First-principles data

When rhombohedral FeF3 (R-3c) (transition: Néel) is calculated with PBE+U linear response, the Curie-Weiss temperature from linear response is -533 K, the width of the magnon spectrum calculated by linear response is 61 meV and the spin-wave speed c from linear-response exchange parameters is 20.6 km/s. Measurements on FeF3 (R-3c) find a Curie-Weiss temperature of -610 K (crystalline).
When Sr2MgMoO6 (I4/m) is calculated with GGA-PBE, the total magnetic moment per atom is 0.00 μ_B/atom.
We ran r²SCAN on CaFeO₅As (C2/c, #15) and found that its crystal density is 4.30 g/cm³, its energy above the convex hull of competing phases is 16 meV/atom and its cohesion energy is 5.05 eV atom⁻¹.
We ran r²SCAN+rVV10 on SnRa₂Rb₄As₄ (Cc, #9) and found that its V/N is 37.9 Å³/atom.
We ran r²SCAN+rVV10 on FeTeI (Pmn2₁, #31) and found that its formation energy from the elements is -0.10 eV atom⁻¹.
We ran r²SCAN+rVV10 on Pd₅Cl₁₄ (C2/m, #12) and found that its V/N is 22.9 Å³/atom.
When tetragonal PtS is calculated with r²SCAN+rVV10, the crystal density is 10.22 g/cm³, the energy above the convex hull of competing phases is -101 meV/atom and the cohesion energy is 5.12 eV atom⁻¹. Experiment gives it a density of 10.1 g/cm³ and a cohesive energy of 4.83 eV per atom.
When Au₂Nb₃ (I4/mmm, #139) is calculated with r²SCAN, the V/N is 17.7 Å³/atom. In the lab, Au2Nb3 (I4/mmm) shows a volume of 17.34 Å³/atom (diffraction).
We ran r²SCAN on Ru₂EuP₂ (I4/mmm, #139) and found that its maximum on-site magnetic moment is 6.79 μ_B, its magnetization is 0.92 T, its magnitude of the spin polarization at the Fermi level is 34 % and its energy of the lowest non-ferromagnetic order relative to the ferromagnetic state is 7 meV per magnetic atom.
We ran r²SCAN+rVV10 on Cu₂IBr (I4̄2d, #122) and found that its crystal density is 5.68 g/cm³ and its cohesion energy is 3.03 eV atom⁻¹.
When InRh₂Y₂ (P4/mbm, #127) is calculated with r²SCAN, the shear modulus μ is 34 GPa and the tensile modulus is 92 GPa.
We ran r²SCAN+rVV10 on covellite CuS and found that its formation energy from the elements is -0.28 eV atom⁻¹. As measured, it has a formation enthalpy of -53.1 kJ/mol (298 K).
When In₂CuLiSe₄ (I4̄, #82) is calculated with r²SCAN, the total magnetic moment per atom is 0.00 μ_B/atom.
When Al(OH)3 (R3c) (no spin) is calculated with r²SCAN+U+rVV10, the V/N is 6.8 Å³/atom. Experimentally, Al(OH)3 (P21/c) has a volume of 7.39 Å³/atom (diffraction).
When AgTeO₃ (P2₁/m, #11) is calculated with r²SCAN+rVV10, the K0 is 90 GPa.
We ran HSE on HfLaSbO₆ (P312, #149) and found that its theoretical energy gap is 5.26 eV.